HoAu3 (Pmmn): calculated and measured properties

Volume: calculated: optB86b-vdW 19.38 Å³/atom; revPBE+D3 18.84 Å³/atom; PBE0 19.59 Å³/atom; r²SCAN0 19.36 Å³/atom; rev-vdW-DF2 19.46 Å³/atom; revPBE 20.45 Å³/atom; PBEsol 18.87 Å³/atom; r2SCAN 19.49 Å³/atom; LDA 18.3 Å³/atom; HSE06+D3 18.48 Å³/atom; PBE 19.96 Å³/atom; B3LYP 20.84 Å³/atom; HSE06 19.6 Å³/atom; r²SCAN+rVV10 19.12 Å³/atom | experiment: 19.13 Å³/atom (diffraction)